Computed values

We ran r2SCAN+rVV10 on FeLi$_{2}$N$_{2}$ in Ibam and found that its heat of formation is -0.46 eV per atom. When NiFeP in P4/nmm is calculated with DFT-r2SCAN, the heat of formation is -0.41 eV per atom. We ran DFT-r2SCAN on Ni$_{2}$La$_{2}$O$_{5}$ in C2/c and found that its heat of formation is -2.54 eV per atom. We ran DFT-r2SCAN on In$_{4}$Au$_{4}$K in I4/m and found that its heat of formation is -0.31 eV per atom. When FeMnVSi in P4/nmm is calculated with DFT-PBE, the heat of formation is -0.55 eV per atom. We ran DFT-r2SCAN on Os$_{2}$RuB$_{2}$ in I4/mmm and found that its heat of formation is 0.37 eV per atom. When MgMn2Fe3O8 in Cm is calculated with r2SCAN+U, the heat of formation is -2.00 eV per atom. We ran DFT-r2SCAN on AuFeCs$_{2}$F$_{6}$ in Fm-3m and found that its heat of formation is -2.38 eV per atom. When NaMn2Pd4O12 in P2/m is calculated with r2SCAN+U, the heat of formation is -1.05 eV per atom. We ran r2SCAN+U on Pd$_{2}$Mn$_{3}$F$_{10}$ in Pnnm and found that its heat of formation is -2.35 eV per atom. We ran r2SCAN+rVV10 on Nb3TeI4Br3 in P3m1 and found that its heat of formation is -0.86 eV per atom. When TiNa$_{2}$O$_{3}$ in Cmc2$_{1}$ is calculated with DFT-r2SCAN, the heat of formation is -2.63 eV per atom. When TiNa2O3 (A) is measured, the formation enthalpy is -1576.1 kJ/mol (298 K). We ran r2SCAN+rVV10 on ZnRbSb in C2/m and found that its heat of formation is -0.42 eV per atom. We ran DFT-r2SCAN on ordered LaMg$_{0.5}$Zn$_{0.5}$ in Fm-3m and found that its heat of formation is -0.18 eV per atom. We ran r2SCAN+rVV10 on CuAgCs$_{2}$Br$_{6}$ in Fm-3m and found that its heat of formation is -1.10 eV per atom. We ran DFT-PBE on BaPdS2 in Cmcm and found that its heat of formation is -1.26 eV per atom. When Al$_{3}$Ba$_{3}$C$_{16}$ in P6/mmm is calculated with r2SCAN+rVV10, the heat of formation is -0.09 eV per atom. When Au$_{2}$Pd$_{3}$Ni$_{2}$O$_{8}$ in P-1 is calculated with DFT-r2SCAN, the heat of formation is -0.59 eV per atom. When beta-tin germanium in I4$_{1}$/amd is calculated with DFT-PBE, the heat of formation is 0.23 eV per atom. We ran r2SCAN+rVV10 on alpha-caesium lead triiodide in Pm-3m and found that its heat of formation is -1.14 eV per atom. Measurements on CsPbI3 (Pnma) find a formation enthalpy of -538.9 kJ/mol (solution calorimetry in DMSO). We ran r2SCAN+rVV10 on SnGa$_{2}$BaS$_{6}$ in P1 and found that its heat of formation is -1.12 eV per atom. When VFeSiO$_{5}$ in C2/c is calculated with DFT-r2SCAN, the heat of formation is -2.47 eV per atom. When CrGeF7 in Imma is calculated with r2SCAN+U+rVV10, the heat of formation is -2.77 eV per atom. When VZr$_{2}$H$_{6}$ in I4/mmm is calculated with DFT-r2SCAN, the heat of formation is -0.50 eV per atom.